Calculated properties

Task: estimate the MS-PBEl result for Al3 Rh2 Ti1 [P4/mmm].
Answer: E$_{f}$ -0.92 eV per atom

Q: What does PBEsol give for Cr1 Li1 Se2 [R3m]?
A: The mean atomic volume is 19.4 Å^3/atom.

Q: What does HISS give for Ca3 Ge1 O8 Si1 Sr1 [C2]?
A: The conduction-band effective mass is 0.45 mₑ.

Q: What does PBEsol+D3(BJ) give for Br6 Cs1 Li4 Rb1 [C2/m]?
A: The reciprocal of the direction-averaged inverse hole effective mass is 0.858 mₑ.

Q: What does PBEsol give for Er3InO [Pm-3m]?
A: The magnetic moment per atom is 1.43 μB per atom.

Task: estimate the PBE0 result for Ag1 Sc1 Se2 [P$\bar{3}$m1].
Answer: theoretical minimum direct energy gap 2.661 eV

Task: estimate the r2SCAN result for CuNiIn3 [P3m1].
Answer: E$_{f}$ -0.13 eV per atom

Task: estimate the SevenNet-0 (machine-learned potential) result for H2 Pt1 Zr2 [I4/mmm].
Answer: mean atomic volume 13.3 Å^3/atom

Q: What does PBEsol give for As1 O6 Ra2 Y1 [Fm$\bar{3}$m] (remark: doubtful)?
A: The reciprocal of the direction-averaged inverse hole effective mass is 1.710 mₑ.

Q: What does PET-OMAD-S (machine-learned potential) give for Bi$_{2}$O$_{2}$Te (bismuth oxytelluride) [Fmmm]?
A: The mean atomic volume is 19.8 Å^3/atom.

Task: estimate the PBEsol result for As2 Mn2 Sr1 [I4/mmm] (at 0.5 GPa) (remark: without LO-TO splitting).
Answer: highest phonon wavenumber at q = 0 (without LO–TO splitting) 263 cm-1

Q: What does rVV10 give for Au1 Ga1 Te2 [P1] (+1% biaxial strain in the (001) plane, other dimensions held)?
A: The E$_{strain}$ is 1.369 meV/atom and the average of the two in-plane principal stresses (tension taken as positive) is 0.692 GPa.

Task: estimate the r2SCAN+rVV10 result for BeZn4S2Se3 [R3m].
Answer: mean atomic volume 20.2 Å^3/atom

Q: What does HSE06+D3(BJ) give for Hf1 Pt2 Se6 [R$\bar{3}$]?
A: The mean atomic volume is 21.5 Å^3/atom.

Task: estimate the LDA result for Al2 Ni1 Pt3 Y2 [P3m1].
Answer: mean atomic volume 17.4 Å^3/atom

Task: estimate the PET-OMat-S (machine-learned potential) result for rhombohedral bismuth [R$\bar{3}$m] (+1.5% uniaxial strain along [1-100]) (remark: without LO-TO splitting).
Answer: highest phonon wavenumber at q = 0 (without LO–TO splitting) 95 cm-1
When unstrained Bi (rhombohedral (A7), R-3m) is measured, the highest zone-centre phonon is 98 cm⁻¹ (Raman).

Q: What does HSE03 give for ScPtCu [Cmcm]?
A: The theoretical bandgap is 0.00 eV.

Q: What does AK13 give for I4 Li1 Rb2 Tl1 [P2/m] (remark: doubtful)?
A: The reciprocal of the direction-averaged inverse hole effective mass is 1.358 mₑ.

Task: estimate the PET-OMAD-S (machine-learned potential) result for M-yttrium tantalate (+3% uniaxial strain along [100]).
Answer: lowest optical phonon frequency at Γ (imaginary shown as negative) 101.7 cm-1

Q: What does r2SCAN+rVV10 give for Ag3 Na1 Te4 Zr1 [P$\bar{4}$3m]?
A: The theoretical minimum direct energy gap is 2.228 eV.

Q: What does r2SCAN give for Ca6 Cd3 In2 Mg1 [I4mm]?
A: The mean atomic volume is 28.4 Å^3/atom.

Q: What does HSE06 give for As1 Ba4 Bi1 O8 [Cmmm] (+1.5% uniaxial strain along [100], other dimensions held) (remark: without LO-TO splitting)?
A: The highest phonon wavenumber at q = 0 (without LO–TO splitting) is 673 cm-1.

Task: estimate the HSE06 result for Au2 Cu2 In1 Sn1 [I4mm] (remark: without LO-TO splitting).
Answer: highest phonon wavenumber at q = 0 (without LO–TO splitting) 171 cm-1

Task: estimate the LAK result for Ca1 Sb1 Y1 [P4/nmm] (on the lattice of CaScSb).
Answer: electronic DOS in a window of about ±0.2 eV centered on the Fermi energy 0.477 states/eV per atom